Crystal & Space group & Case & expt. & Functional & Remark & Result \\
\hline
tetragonal ordered Hf$_{0.5}$Ti$_{0.5}$N & P4/mmm, no. 123 & - & - & LDA & - & DOS near E$_F$ (about ±0.4 eV) 0.379 states/eV per atom \\
epsilon-TaN (10$\bar{1}$0) surface & P$\bar{6}$2m, no. 189 & 16.5 Å thick film & - & PBEsol & - & nearest-neighbor distance averaged over all atoms 2.077 angstrom; z$_{max}$ − z$_{min}$ of the slab's atomic positions 14.61 angstrom; smallest interatomic separation 2.037 angstrom \\
monoclinic Ni$_3$Fe$_2$ (100) surface & C2/m, no. 12 & 7.2 Å thick film & - & PBEsol & - & DOS near E$_F$ (about ±0.2 eV) 1.123 states/eV per atom; spin polarization around the Fermi energy -71.60 %; largest local magnetic moment (spin contribution) 2.854 μB \\
GaTe & - & S substituting for Te in a sheet, 1 in 18 & - & PBEsol & - & electron affinity χ 3.84 eV \\
trigonal Te (10$\bar{1}$1) surface & - & 14.8 Å thick film & - & PBEsol & - & nearest-neighbor distance averaged over all atoms 2.896 angstrom; z$_{max}$ − z$_{min}$ of the slab's atomic positions 13.00 angstrom; smallest interatomic separation 2.744 angstrom \\
hexagonal ordered Hf$_{0.25}$Zr$_{0.75}$N & P$\bar{6}$m2, no. 187 & - & - & r2SCAN & - & DOS near E$_F$ (about ±0.4 eV) 0.254 states/eV per atom \\
cubic InLi (110) surface & Pm$\bar{3}$m, no. 221 & 14.2 Å thick film & - & LDA & doubtful: it includes the strain energy of another functional's geometry & specific surface energy 0.62 J m⁻² \\
orthorhombic LiGe$_2$N$_3$ (110) surface & Cmc2$_1$, no. 36 & 14.3 Å thick film & - & HSE06+D3(BJ) & - & electron affinity χ 2.62 eV \\
cubic Al & Fm$\bar{3}$m, no. 225 & - & volume = 16.41 Å³/atom (diffraction) & r2SCAN & - & atomic volume 15.8 Å^3/atom \\
orthorhombic Li$_2$Si$_2$O$_5$ & Ccc2, no. 37 & neutral O monovacancy (3-fold site), 36 atoms per supercell & - & PBEsol & - & largest displacement magnitude among host-lattice atoms 0.376 angstrom \\
In4AlP5 & R3m & - & - & PBEsol & - & heat of formation -0.26 eV atom⁻¹ \\
Na$_2$Se & - & (110) surface slab, thickness: approx. 10 Å & - & PBE & - & computed band gap 2.01 eV \\
4H-SnS$_2$ & - & 2D form, thickness of 3 layers & SnS2 (P-3m1): ionisation energy = 6.44 eV (single crystal, 300 K, slight surface contamination, possible band bending, XPS) & HSE06@PBE & - & ionization energy 7.21 eV \\
anatase-type ZrO2 & I41/amd & P substituting for O, 1 in 20 & - & vdW-DF & - & total magnetization of the cell 1 μB; largest local magnetic moment (spin contribution) 0.707 μB \\
monoclinic ordered Cd$_{0.5}$Hg$_{0.5}$Cl$_2$ & C2/m, no. 12 & - & - & PBE+D3 & - & electron band mass 0.41 m₀ \\
monoclinic Si$_6$GeC$_3$Sn$_2$ & Cm, no. 8 & - & - & PET-OMat-S (machine-learned potential) & - & heat of formation 0.35 eV atom⁻¹ \\
rhombohedral Co$_3$CrSi$_4$ & R3, no. 146 & neutral Co monovacancy, 32-atom host supercell, chemical potentials taken from the elemental phases & - & PBEsol & - & defect formation energy 1.54 eV \\
CrCoS$_2$Br$_2$ & - & neutral Br antisite on the S site (site 2 of 2) in a sheet, 36 atoms per supercell & - & PBE & - & DOS near E$_F$ (about ±0.4 eV) 0.364 states/eV per atom; spin polarization around the Fermi energy 7.84 %; total magnetization of the cell 18.29 μB; largest local magnetic moment (spin contribution) 3.021 μB \\
tetragonal SrLi$_2$GeS$_4$ & I$\bar{4}$2m, no. 121 & Cl replacing S, 25% Cl-doped, under +0.8% (001) epitaxial strain & undoped SrLi2GeS4 (tetragonal, I-42m): band gap = 3.75 eV & LDA (VWN) & doubtful: the moment doesn't fit the electron count, so bands are partly filled on this k-mesh & computed largest eigenvalue gap in the neighborhood of the Fermi level 1.031 eV; computed ε(lowest unoccupied) − ε(highest occupied) 0.000 eV \\
tetragonal BiOBr & P4/nmm, no. 129 & - & band gap = 2.75 eV & r²SCAN+D4 & - & computed band gap 2.56 eV \\
CuBr2 & C2/m & under -0.8% of biaxial strain in the (001) plane & - & PBE+D3(BJ) & - & DOS near E$_F$ (about ±0.4 eV) 0.614 states/eV per atom \\
tetragonal NiCoFe$_2$ & P4/mmm, no. 123 & - & - & PBEsol & - & magnetic moment 1.97 μ_B/atom \\
rhombohedral ordered PbS$_{0.5}$Se$_{0.5}$ (11$\bar{2}$0) surface & R$\bar{3}$m, no. 166 & 4.3 Å thick film & - & PBEsol & - & electron affinity χ 3.21 eV \\
Sc3In2GaN6 & C2/m & (010) surface, 14.4 Å film & - & PBEsol & - & electron affinity χ 3.39 eV \\